LaH3O3 [P63, #173] by B3LYP → theoretical bandgap energy 6.19 eV
Ir2PtNiSi4 [Pm], on the lattice of Co2PtNiSi4 by PBE → ⟨dNN⟩ 2.323 Å, first-shell ⟨d⟩ at the Ir site 2.483 Å
RbSnF3 [Pm-3m, #221] by r²SCAN → theoretical smallest direct gap 1.813 eV
ordered AlSe0.625S0.375 [P3m1, #156] by PBEsol+D3 (remark: doubtful: it includes the strain energy of another functional's geometry) → enthalpy of formation -0.75 eV per atom
Na4Mn4PAs3 [P4mm] by SevenNet-l3i5 (machine-learned potential) (remark: doubtful: it relaxed to a cell whose proportions differ from the given one's by over 8%) → VRH shear modulus G 17.03 GPa, VRH-averaged elastic modulus E 38.83 GPa, Poisson's ratio (Hill) 0.140, polycrystalline longitudinal sound velocity 3.087 km/s, aggregate shear-wave velocity VS 1.997 km/s, Debye temperature ΘD from the average sound velocity 247.2 K
Al4P3As [Pm] by r²SCAN → directionally averaged hole effective mass (harmonic mean) 0.421 m₀, VRH shear modulus G 48.98 GPa, VRH-averaged elastic modulus E 123.7 GPa, Poisson's ratio (Hill) 0.263, Vickers hardness (empirical model) 7.395 GPa
MgCd2Zn3O6 [C222, #21], +4.5% shear, axes [100] and [010] by PBE → energy relative to the unstrained structure 4.580 meV per atom, tangential stress 2.358 GPa
CaCN2 [R-3m, #166], +1.5% shear, axes [0001] and [1-100] by PW91 → directionally averaged hole effective mass (harmonic mean) 0.889 m₀
CdBe4Se5 [I-4m2, #119] by PBE → theoretical smallest direct gap 2.258 eV
Sb2O3 [P-3m1] by HSE06@PBE → theoretical bandgap energy 1.25 eV [experiment: Sb2O3 (senarmontite, Fd-3m): band gap = 4.2 eV]
TaMo3N4 [P-3m1] by LDA → density of states N(E) averaged over approximately EF ± 0.2 eV 0.357 states/eV per atom
FeSn2 [Fmmm], -1% uniaxial strain along [001] by PBE → volume 19.0 Å^3/atom [experiment: unstrained FeSn2 (I4/mcm): volume = 18.92 Å³/atom (295 K, diffraction)]
GeZnO2 [P3m1, #156] by PBE (remark: doubtful) → directionally averaged hole effective mass (harmonic mean) 0.643 m₀
simple cubic Sn by PBEsol → bulk modulus B0 55 GPa [experiment: Sn (I41/amd): bulk modulus = 53 GPa]
MnAu [R-3m, #166] by PET-OMat-S (machine-learned potential) (remark: not the ground state) → volume 16.8 Å^3/atom
ScIn2AlO6 [R3, #146] by r²SCAN → enthalpy of formation -2.64 eV per atom